First-principles data

Task: estimate the r2SCAN result for tetragonal Pt3Cd (No. 123) (using the Pt3Au cell parameters).
Answer: basal-plane ρλ 5.834 10⁻¹⁶ Ω m² and ρ0 × λ (∥ c) 17.50 10⁻¹⁶ Ω m²

Task: estimate the r2SCAN result for monoclinic CaGaH5 (No. 4) (biaxial ε∥ = +1%, (001) plane).
Answer: unit cell dimension a 4.658 angstrom, unit cell dimension b 4.030 angstrom, c 7.980 angstrom, theoretical density 2.546 g/cc, mean NN distance 1.805 angstrom and shortest H–X distance (X in the first shell) 1.558 angstrom

Q: What does N12 give for rhombohedral SrY2P (No. 166)?
A: The mean atomic volume is 32.2 Å³ per atom.

Task: estimate the r²SCAN+D3(BJ)-ATM result for orthorhombic Rb2NaAgTiSe4 (No. 21) (at 2 GPa).
Answer: mean atomic volume 28.3 Å³ per atom

Q: What does LAK give for orthorhombic Al4PAsSb2 (No. 25)?
A: The calculated lowest direct band-gap energy E_dir is 1.580 eV.

Q: What does PBEsol give for orthorhombic Lu4Se3O4 (No. 38)?
A: The E_f is -2.81 eV per atom.

Task: estimate the r2SCAN result for monoclinic CuAgAl2Br8 (No. 5).
Answer: theoretical density 3.785 g/cc, mean NN distance 2.361 angstrom, unit cell dimension a 8.405 angstrom, unit cell dimension b 10.63 angstrom, c 8.487 angstrom and angle β between the conventional lattice vectors a and c 90.11 deg

Q: What does rigid-ion Morse (force field) give for tetragonal BaZrO3 (No. 140) (shear strain of +1.5% between the [110] and [001] directions) (remark: doubtful)?
A: The energy difference ΔE with respect to the unstrained lattice is 0.859 meV per atom and the shearing stress is 1.243 GPa.

Q: What does SCAN+rVV10 give for 4H-SiC (-3.6% (0001) biaxial strain, out-of-plane dimension fixed)?
A: The energy difference ΔE with respect to the unstrained lattice is 57.94 meV per atom and the average in-plane stress (tensile positive) is -26.96 GPa.

Task: estimate the HSE06 result for trigonal ordered Sn0.375Ge0.25Si0.375 (No. 156) (at 2 GPa).
Answer: mean atomic volume 25.2 Å³ per atom

Q: What does PET-MAD-S 1.6 (machine-learned potential) give for trigonal Pb2CdSe2Te (No. 164)?
A: The Voigt–Reuss–Hill shear modulus is 18.92 GPa, the isotropic Young's modulus in the Voigt–Reuss–Hill (VRH) scheme is 50.32 GPa, the C11 is 68.20 GPa, the C12 is 39.48 GPa, the C13 is 38.39 GPa and the C33 is 74.32 GPa.

Task: estimate the LDA result for Mg4P2O (I4/mmm) (remark: doubtful).
Answer: hole conductivity effective mass (directional harmonic mean) 0.559 m₀

Task: estimate the PBEsol result for TiGaB (P-6m2) (+0.5% biaxial strain in the (0001) plane).
Answer: unit cell dimension a 3.538 angstrom, c 3.327 angstrom, theoretical density 5.912 g/cc, mean NN distance 2.240 angstrom, shortest Ti–X distance (X in the first shell) 2.634 angstrom and longest center-to-vertex distance in the Ti coordination polyhedron 2.634 angstrom

Task: estimate the PET-OMat-S (machine-learned potential) result for Ca4PdZn (P4/mmm).
Answer: frequency of the lowest Γ-point optical mode (negative values denote imaginary frequencies) 44.97 1/cm

Task: estimate the r²SCANh result for GeSi2 (P-3m1) (+0.5% biaxial strain in the (0001) plane).
Answer: calculated lowest direct band-gap energy E_dir 1.874 eV

Q: What does PBEsol give for tetragonal Y2PtO2 (No. 139) (remark: without LO-TO splitting)?
A: The highest phonon wavenumber at q = 0 (without LO–TO splitting) is 571 1/cm.

Task: estimate the HSE06 result for monoclinic In6PSb3As2 (No. 5) (remark: doubtful: it includes the strain energy of another functional's geometry).
Answer: E_mix (ref. In6PAs5 and In6PSb5, both C222) 9.530 meV per atom

Task: estimate the r²SCANh result for trigonal ordered CrS1.5Se0.5 (No. 156) (at 6 GPa).
Answer: calculated band gap Eg 0.47 eV

Q: What does GFN1-xTB (tight binding) give for tetragonal Ga4Al2P3As3 (No. 115) (+4.5% [100] uniaxial strain, lateral dimensions fixed)?
A: The energy difference ΔE with respect to the unstrained lattice is 14.67 meV per atom and the uniaxial stress σ (positive in tension) is 4.493 GPa.

Q: What does PBEsol+DMFT give for monoclinic CdHgVO4 (No. 8)?
A: The long-time d-shell moment in the paramagnet (maximum over sites) is 1.019 μ_B and the maximum equal-time d-shell moment is 1.583 μ_B.

Q: What does HSE06 give for tetragonal LaAuPdGe2 (No. 119)?
A: The DOS within ~0.2 eV of EF is 0.298 states/eV per atom.

Task: estimate the r²SCAN+rVV10 result for cubic TiF3 (No. 221).
Answer: mean atomic volume 14.9 Å³ per atom
As measured, TiF3 (R-3c) has a volume of 14.53 Å³/atom (diffraction).

Q: What does HSE06 give for orthorhombic NbZrTa2Si2 (No. 42)?
A: The calculated band gap Eg is 0.00 eV.

Q: What does r²SCAN+D3(BJ)-ATM give for tetragonal Li2O (No. 136) (biaxial ε∥ = -3.6%, (110) plane)?
A: The energy difference ΔE with respect to the unstrained lattice is 17.78 meV per atom and the average in-plane stress (tensile positive) is -9.314 GPa.